Formula; Space group; Case; Theory; Cell volume per atom [Å³ per atom]; observed
ordered Sr0.75Ca0.25Si2; R32; -; DFT (PBE); 23.1; -
WTiN; Cm; -; vdW-DF-C09; 12.0; -
Sn2Zn2GeO8; C2/m; -; DFT (PBEsol); 12.5; -
Nb2O5; I4/mmm; -; DFT-LDA; 18.5; Nb2O5 (C2/c): volume 11.91 Å³/atom (diffraction)
ordered Cd0.25Hg0.25Zn0.5Te; I-4; -; PET-OMat-S (machine-learned potential); 32.9; -
Ba2BiNbO6; P4/mmm; -; WC; 15.7; -
SnBaS3; P63/mmc; -; DFT (PBE); 26.6; -
NaHTeO4; P21/c; -; DFT (PBE); 14.9; -
SnPb2Si3Ge6; P31m; -2.4% biaxial strain in the (0001) plane; PET-OMat-S (machine-learned potential); 25.9; -
Ag3Sb; Pm-3m; external pressure of 10 GPa; DFT (PBEsol); 17.2; Ag3Sb (Pmm2) at ambient pressure: volume 18.69 Å³/atom (diffraction)
MnCoCsF6; Imma; -; PBE+U; 16.5; -
B2AsSb; P-4m2; -; MACE-MPA-0 (machine-learned potential); 16.0; -
PbSi; P63mc; -; DFT (PBE); 30.9; -
RbPbI2Br; P4/mmm; at 2 GPa; PET-OMat-S (machine-learned potential); 44.2; -
NbTa2HfSi4; Pmm2; -; DFT (PBEsol); 16.0; -
CoRuSi4; P4/mmm; -; PET-OMat-S (machine-learned potential); 14.1; -
MgZnSe2; R3m; at 3 GPa; PBEsol+D3(BJ); 22.4; -
ordered WS1.75Se0.25; P3m1; -2% uniaxial strain parallel to [11-20]; rev-vdW-DF2; 18.1; -
HfF2I2; Cmmm; +1.6% uniaxial strain parallel to [100]; SevenNet-l3i5+D3(BJ) (machine-learned potential); 31.6; -
pyrite-type NiAs2; Pa-3; -; DFT (PBE); 16.2; volume 16.01 Å³/atom (diffraction)
MoTiS4; P-6m2; -; r2SCAN+D3(BJ); 18.4; -
cubic VC; -; -; r2SCAN meta-GGA; 8.9; volume 9.14 Å³/atom (diffraction)
Cu2InAlO4; P-3m1; +2.4% uniaxial strain along [1-100]; DFT (PBE); 12.3; -
cassiterite (SnO2); -; -1.5% uniaxial strain parallel to [001]; DFT (PBE); 12.6; unstrained SnO2 (P42/mnm): volume 11.92 Å³/atom (diffraction)